r2SCAN+D4 gives ordered Mg0.5Zn0.5O (R-3m) a cell volume per atom of 9.4 A^3/atom.
PET-OMat-S (machine-learned potential) gives zinc-blende ZrC (F-43m) a cell volume per atom of 16.5 A^3/atom. Experimentally, ZrC (Fm-3m) has a volume of 12.98 Å³/atom (298 K, diffraction).
r2SCAN meta-GGA gives alpha-tin (Fd-3m) (under 2 GPa pressure) a cell volume per atom of 34.0 A^3/atom. When Sn (Fd-3m) at ambient pressure is measured, the volume is 34.19 Å³/atom (diffraction).
MACE-MPA-0 (machine-learned potential) predicts that Al2TaNbO8 (P2) has a cell volume per atom of 10.4 A^3/atom.
DFT-LDA gives LiPtF6 (R-3) a cell volume per atom of 10.9 A^3/atom.
AM05 predicts that hexagonal-diamond germanium (P63/mmc) has a cell volume per atom of 23.2 A^3/atom. Measurements on Ge (Fd-3m) find a volume of 22.63 Å³/atom (diffraction).
PW91 predicts that RuSi2 (Fm-3m) has a cell volume per atom of 15.6 A^3/atom.
PET-MAD-S 1.6 (machine-learned potential) gives TaWMo4P6 (Pmm2) (-0.8% biaxial strain in the (010) plane) a cell volume per atom of 14.5 A^3/atom.